First-principles data

* tetragonal LiLaSb2O7 (space group #119): PET-OMat-S (machine-learned potential) average volume per atom 14.2 Å^3/atom
* HfPtSi (space group F-43m): DFT (PBE) crystallographic density Dx 11.78 g/cm³, mean nearest-neighbour distance 2.640 Å, a 6.096 Å, average distance from the Hf site to its 4 nearest neighbors 2.640 Å
* L12 Pt3Zn: DFT (r2SCAN) density of states within about 0.2 eV of the Fermi energy 0.839 states/eV per atom, Fermi-surface average of vF 4.606 10⁵ m/s
* trigonal InAuSb2 (space group #156): LAK average volume per atom 34.2 Å^3/atom
* monoclinic ordered Si0.5Ge0.5 (space group #8): hybrid DFT (HSE06) computed minimum vertical band gap 1.433 eV
* Cd3ZnSe4 (space group Pm): HSE06@PBE computed bandgap energy 1.50 eV
* LiCrAsBr (space group P3m1): DFT (PBE) direction-averaged hole mass mh (harmonic mean) 1.034 m_0, largest single-site spin moment (m_max) 2.895 μ_B
* tetragonal Ba3In2O6 (space group #139): DFT (PBEsol) average volume per atom 17.1 Å^3/atom [experiment: volume = 17.33 Å³/atom (diffraction)]
* hexagonal LiBr (lithium bromide) (space group #194), (10-10)-plane biaxial strain: -2%: PET-OMAD-S+D3(BJ) (machine-learned potential) average volume per atom 18.1 Å^3/atom [experiment: unstrained LiBr (Fm-3m): volume = 20.81 Å³/atom (diffraction)]
* TiMoS4 (space group P-6m2), -1.5% biaxial strain in the (0001) plane: r2SCAN+D3(BJ) a 3.195 Å, cell parameter along the c axis 12.21 Å, crystallographic density Dx 4.187 g/cm³, mean nearest-neighbour distance 2.400 Å, minimum first-shell distance around Ti 2.395 Å, longest Ti–X distance (X = first-shell neighbor) 2.395 Å
* SiC (space group Pmm2): DFT (PBE) density of states within about 0.4 eV of the Fermi energy 0.126 states/eV per atom
* Co2ZrSn2 (space group I4/mmm): DFT (PBEsol) formation energy -0.07 eV atom⁻¹
* tetragonal MgNb2O6 (magnesium niobate) (space group #136): DFT (PBE) (remark: doubtful: it includes the strain energy of another functional's geometry) formation energy -2.64 eV atom⁻¹ [experiment: MgNb2O6 (Pbcn): formation enthalpy = -2576 kJ/mol (powder, DSC heat of reaction of MgO with Nb2O5)]
* orthorhombic tridymite (silica) (space group #20), (100)-plane biaxial strain: +1%: BKS (force field) average volume per atom 15.2 Å^3/atom [experiment: unstrained SiO2 (C2221): volume = 15.08 Å³/atom (diffraction)]
* zinc blende gallium arsenide (space group #216): DFT (PBEsol) crystallographic density Dx 5.294 g/cm³, mean nearest-neighbour distance 2.451 Å, a 5.662 Å, average distance from the As site to its 4 nearest neighbors 2.451 Å [experiment: density = 5.32 g/cm³ (semi-insulating), a = 5.653 Å (zincblende, 300 K)]
* orthorhombic BiGaO3 (space group #74): SevenNet-l3i5 (machine-learned potential) average volume per atom 12.1 Å^3/atom
* Ta2WMo2 (space group Fmmm), +0.8% uniaxial strain along [001]: SCAN computed bandgap energy 0.00 eV
* tetragonal YInN2 (space group #123): DFT (LDA) formation energy -1.06 eV atom⁻¹
* hexagonal ordered GaTe0.5Se0.5 (space group #187), P = 4 GPa: hybrid DFT (HSE06) computed bandgap energy 0.83 eV [experiment: GaTe0.5Se0.5 (alloy, monoclinic, C2/m): band gap = 1.8 eV (nanostructure, photoluminescence)]
* GaP (space group R-3m): DFT (r2SCAN) (remark: without LO-TO splitting) highest-frequency Γ mode without LO–TO splitting 466 1/cm [experiment: GaP (F-43m): highest zone-centre phonon = 364.2 cm⁻¹ (far-infrared ellipsometry)]
* orthorhombic ordered Ba0.5Sr0.5TiO3 (space group #25), +0.8% axial strain in the [001] direction: DFT (PBEsol) average volume per atom 12.3 Å^3/atom
* cubic FePb2TaO6 (space group #225): DFT (PBE) (remark: not the ground state) average volume per atom 13.2 Å^3/atom
* Si3C5, 2D form, biaxial in-plane strain ε = +1.6%: DFT (PBE) mean nearest-neighbour distance 1.605 Å, vertical distance between the top and bottom atoms 3.160 Å, minimum first-shell distance around C 1.375 Å, longest C–X distance (X = first-shell neighbor) 1.759 Å
* rhombohedral Sr2HgB2O6 (space group #166): DFT (r2SCAN) average electron effective mass 0.38 m_0